Calculated properties

Task: estimate the SevenNet-0 (machine-learned potential) result for HgBe3S2Se2 (P3m1, No. 156).
Answer: elastic constant C44 24.62 GPa, Poisson's ratio (Hill average) 0.297, longitudinal speed of sound in a polycrystal 4.425 km/s, transverse speed of sound in a polycrystal 2.376 km/s and elastic Debye temperature 297.2 K

Task: estimate the DFT-PBEsol result for HfW2MoN4 (P-6m2, No. 187).
Answer: lattice constant a 2.873 Å, lattice constant c 11.55 Å, density 14.04 g/cm³, mean distance to the nearest neighbour 2.170 Å, shortest distance from Hf to its first shell of neighbours 2.266 Å and longest distance from Hf to its first shell of neighbours 2.266 Å

Q: What does PET-OMat-S (machine-learned potential) give for CoCu (C2/m, No. 12)?
A: The lowest optical phonon at the zone centre (negative if imaginary) is 96.58 cm⁻¹.

Q: What does MACE-MPA-0 (machine-learned potential) give for cobalt(II) aluminate (Fd-3m, No. 227) (remark: not the ground state)?
A: The volume is 9.8 Å³/atom.

Task: estimate the optB88-vdW result for dilithium tungstate (Fd-3m, No. 227) (+2.4% biaxial strain in the (001) plane).
Answer: volume 11.3 Å³/atom
In the lab, unstrained Li2WO4 (C2/c) shows a volume of 10.36 Å³/atom (diffraction).

Q: What does DFT-r2SCAN give for wurtzite carborundum?
A: The lattice constant a is 3.075 Å, the lattice constant c is 5.048 Å, the density is 3.221 g/cm³, the mean distance to the nearest neighbour is 1.883 Å, the shortest distance from C to its first shell of neighbours is 1.883 Å and the longest distance from C to its first shell of neighbours is 1.897 Å.
When SiC (P63mc) is measured, a = 3.08 Å (2H, approximate value) and the density is 3.2 g/cm³ (2H wurtzite, single crystal, X-ray density, X-ray diffraction).

Q: What does PBE+D3(BJ) give for In2SbI (P63mc, No. 186) (+2% biaxial strain in the (0001) plane, other dimensions held) (remark: without LO-TO splitting)?
A: The highest zone-center phonon is 173 cm-1.

Task: estimate the EAM (force field) result for TiCoNi2Al2 (Amm2, No. 38) (remark: doubtful: it relaxed to a cell whose proportions differ from the given one's by over 8%).
Answer: lowest optical phonon at the zone centre (negative if imaginary) -55.72 cm⁻¹

Task: estimate the rev-vdW-DF2 result for TaSnTe4 (P-6m2).
Answer: density 7.678 g/cm³, mean distance to the nearest neighbour 2.945 Å, lattice constant a 3.701 Å, lattice constant c 14.77 Å and mean distance from the Sn site to its 6 nearest neighbours 3.079 Å

Q: What does HSE06@PBE give for zinc monoxide (P42/mnm, No. 136) (-0.5% biaxial strain in the (001) plane)?
A: The calculated smallest direct gap is 2.502 eV.
In the lab, unstrained ZnO (P63mc) shows a band gap of 3.35 eV (300 K).

Task: estimate the PET-MAD-S 1.6 (machine-learned potential) result for alpha-germanium(II) telluride.
Answer: volume 27.9 Å³/atom
In experiments on GeTe (Fm-3m), the volume is 27.27 Å³/atom (diffraction).

Q: What does r2SCAN+rVV10 give for titanium orthosilicate (P63mc, No. 186) (on the lattice of SnSiO4) (remark: doubtful)?
A: The hole mass (harmonic mean over directions) is 1.950 m_e.

Q: What does EAM (force field) give for CoPdNi (P3m1, No. 156)?
A: The bulk modulus is 160 GPa.

Task: estimate the LDA+U result for Cu2CdSnO4 (C2/m, No. 12) (+0.75% biaxial strain in the (001) plane).
Answer: calculated band gap 0.22 eV

Task: estimate the PET-OMat-S+D3(BJ) (machine-learned potential) result for ordered Ge2.5Si0.5N4 (R-3m, No. 166) (+3% biaxial strain in the (0001) plane).
Answer: energy relative to the unstrained cell 29.64 meV/atom and mean in-plane stress, positive in tension 15.25 GPa

Task: estimate the DFT-PBE result for YInN2 (P4/mmm, No. 123).
Answer: volume 14.0 Å³/atom

Task: estimate the DFT-PBE result for Ba3ZrTi2O9 (Pmm2) (+3.6% biaxial strain in the (001) plane).
Answer: electron effective mass 0.82 m_e

Q: What does DFT-PBEsol give for Ge5C3 (P-43m, No. 215)?
A: The density is 5.795 g/cm³, the mean distance to the nearest neighbour is 2.080 Å, the lattice constant a is 4.854 Å and the mean distance from the Ge site to its 4 nearest neighbours is 2.138 Å.

Task: estimate the HSE06@PBE result for Li2NbBiO6 (R3, No. 146) (+2.4% biaxial strain in the (0001) plane).
Answer: calculated band gap 2.64 eV

Task: estimate the DFT-PBEsol result for ordered Sn0.5Si0.5C (R3m, No. 160) (+0.8% biaxial strain in the (0001) plane).
Answer: lattice constant a 3.349 Å, lattice constant c 16.34 Å, density 5.361 g/cm³, mean distance to the nearest neighbour 1.956 Å, shortest distance from C to its first shell of neighbours 1.852 Å and longest distance from C to its first shell of neighbours 2.197 Å

Q: What does DFT-r2SCAN give for Ga4PAs3 (Cm)?
A: The hole mass (harmonic mean over directions) is 0.147 m_e.

Task: estimate the PET-MAD-S 1.6 (machine-learned potential) result for cubic pyrochlore yttrium digermanate (+2.4% uniaxial strain along [111], other dimensions held).
Answer: energy relative to the unstrained cell 6.965 meV/atom and uniaxial stress, positive in tension 8.143 GPa

Task: estimate the r2SCAN+rVV10 result for WSSe (P-3m1, No. 164) (+2.4% biaxial strain in the (0001) plane).
Answer: calculated smallest direct gap 1.535 eV
As measured, WSSe (alloy, P63/mmc) has an optical gap of 1.77 eV (1 layer, micro-photoluminescence peak).

Task: estimate the DFT-PBEsol result for InGa2AlSe6 (R3, No. 146) (-3% uniaxial strain along [0001]).
Answer: lattice constant a 6.625 Å, lattice constant c 17.15 Å, density 5.770 g/cm³, mean distance to the nearest neighbour 2.543 Å, shortest distance from Ga to its first shell of neighbours 2.539 Å and longest distance from Ga to its first shell of neighbours 2.661 Å